First-principles data

PtHg (P4/mmm)
functional: HSEsol
formation energy: -0.16 eV/atom

spinel V₂MnO₄
functional: BLYP
formation energy: -2.19 eV/atom

Au₂Ti (I4/mmm)
functional: r2SCAN+rVV10
formation energy: -0.49 eV/atom

spinel Cr₂CdSe₄
functional: DFT (r2SCAN)
formation energy: -0.84 eV/atom

CdI2-type GeI₂ (P3̄m1)
functional: DFT (r2SCAN)
formation energy: -0.31 eV/atom
lab value: formation enthalpy = -77.83 kJ/mol, or -0.2689 eV/atom (powder, 298 K, solution calorimetry)

C15 Pt₂Nd
functional: LAK
formation energy: -1.09 eV/atom
lab value: formation enthalpy = -293.8 kJ/mol (powder, direct synthesis calorimetry)

Cu₂BaGeS₄ (P3₁21)
functional: PBE+D3
formation energy: -0.85 eV/atom

antifluorite Na2S (Fm-3m)
functional: hybrid DFT (HSE06)
formation energy: -1.17 eV/atom
lab value: formation enthalpy = -364.8 kJ/mol (298 K)

bowieite (Rh₂S₃)
functional: hybrid DFT (HSE06)
formation energy: -0.72 eV/atom
lab value: formation enthalpy = -260 kJ/mol (298 K, thermochemical tables)

Ba₅B₃O₉F (Pnma)
functional: hybrid DFT (HSE06)
formation energy: -3.00 eV/atom

epsilon-FeSi (P213)
functional: optB88-vdW
formation energy: -0.40 eV/atom
lab value: formation enthalpy = -76.9 kJ/mol (298 K)

half-Heusler MnNiSb (F-43m)
functional: LAK
formation energy: -0.32 eV/atom

In₂Na₂GeSe₆ (Cc)
functional: revPBE+D3
formation energy: -0.66 eV/atom

Fe3Al2Si4 (Cmcm)
functional: rVV10
formation energy: -0.33 eV/atom

CdNa₂Ge₂Se₆ (Cc)
functional: B3LYP
remark: it relaxed far from the starting structure
formation energy: -0.73 eV/atom

fluorite-type CoSi₂
functional: vdW-DF2
formation energy: -0.12 eV/atom
lab value: formation enthalpy = -102.9 kJ/mol

defect chalcopyrite In₂CdTe₄ (I4̄)
functional: DFT (PBE)
formation energy: -0.38 eV/atom

TbB₄ (P4/mbm)
functional: LAK
formation energy: -0.62 eV/atom

GdVO4 (I41/amd)
functional: vdW-DF2
formation energy: -3.36 eV/atom

EuCdGeSe4 (Ama2)
functional: optB86b-vdW
formation energy: -0.88 eV/atom

In4Te3 (Pnnm)
functional: RPBE
formation energy: -0.30 eV/atom
lab value: formation enthalpy = -235.5 kJ/mol, or -0.3487 eV/atom (powder, 298.15 K, bomb calorimetry of the reaction with Te to InTe)

Ga₅Ba₄LiSe₁₂ (P4̄2₁c)
functional: LAK
formation energy: -1.42 eV/atom

YAP (AlYO₃)
functional: vdW-DF-cx
formation energy: -3.52 eV/atom
lab value: formation enthalpy = -1813.4 kJ/mol (perovskite, 298 K)

SrB₆ (Pm3̄m)
functional: PBE0
formation energy: -0.48 eV/atom
lab value: formation enthalpy = -50.4 kcal/mol (298 K)